First-principles data

Task: estimate the HSE06+D3(BJ) result for triclinic C4F4S3 (P-1).
Answer: calculated minimum direct band gap 3.671 eV, Hill-averaged shear modulus G_H 2.94 GPa, Young's modulus E in the Hill approximation 7.79 GPa and ν_VRH 0.322

Q: What does r2SCAN+rVV10 give for h-BN (P63/mmc) (+0.5% uniaxial strain along [1-100])?
A: The calculated minimum direct band gap is 4.122 eV.
In the lab, BN (hexagonal (layered), P63/mmc) shows a smallest direct gap of 6.42 eV (film, 300 K, photocurrent excitation spectroscopy).

Q: What does DSH give for CO2 (Pa-3) (+3% uniaxial strain along [110], other dimensions held)?
A: The calculated minimum direct band gap is 12.35 eV.

Task: estimate the HSE06 result for monoclinic LaInTeSe (Pm).
Answer: calculated minimum direct band gap 0.758 eV

Task: estimate the HSE06+D3 result for C22H24S2 (P-1) (at 0.5 GPa).
Answer: calculated minimum direct band gap 3.488 eV

Task: estimate the HSE06 result for GeSe2 (P41212).
Answer: calculated minimum direct band gap 2.443 eV
Experimentally, GeSe2 (P21/c) has a band gap of 2.5 eV (crystalline).

Q: What does HSE06 give for trigonal Ge4Sn2S3Te3 (P3m1)?
A: The calculated minimum direct band gap is 0.770 eV.

Q: What does LDA give for rhombohedral RbK2Cu3P2 (R-3m) (+1.5% uniaxial strain along [11-20])?
A: The calculated minimum direct band gap is 1.260 eV.

Task: estimate the r²SCAN result for monoclinic Ag5Se2Cl (C2/m) (+0.8% biaxial strain in the (001) plane).
Answer: calculated minimum direct band gap 1.788 eV

Q: What does HSE12 give for monoclinic CaCd2S3 (C2/m) (on the lattice of CaMg2S3)?
A: The calculated minimum direct band gap is 3.197 eV, the harmonic average of the effective mass of holes over crystal directions is 0.432 m₀, the Hill-averaged shear modulus G_H is 45.10 GPa, the Young's modulus E in the Hill approximation is 118.9 GPa, the ν_VRH is 0.318 and the longitudinal sound velocity v_l (polycrystalline) is 5.712 km s⁻¹.

Q: What does PBE0 give for C4H4As8 (P21/c)?
A: The calculated minimum direct band gap is 1.741 eV.

Task: estimate the LC-ωPBE result for monoclinic AgCNS (-1% biaxial strain in the (100) plane).
Answer: calculated minimum direct band gap 8.856 eV

Task: estimate the HSE12 result for Li2TiF6 (P42/mnm) (+0.8% biaxial strain in the (100) plane).
Answer: calculated minimum direct band gap 7.343 eV

Q: What does DD-r2SCANH give for orthorhombic lithium tantalate (Pnma) (at 12 GPa) (remark: doubtful: the step to a band edge, which was taken from another method's bands, may not hold here)?
A: The calculated minimum direct band gap is 5.220 eV.
In experiments on LiTaO3 (R3c) at ambient pressure, the smallest direct gap is 4.9 eV (298 K).

Task: estimate the r²SCAN result for trigonal Ga2Al4P5As (P3m1) (-3% biaxial strain in the (0001) plane).
Answer: calculated minimum direct band gap 2.408 eV

Q: What does rSCAN give for cubic YGaO3 (Pm-3m)?
A: The calculated minimum direct band gap is 3.908 eV.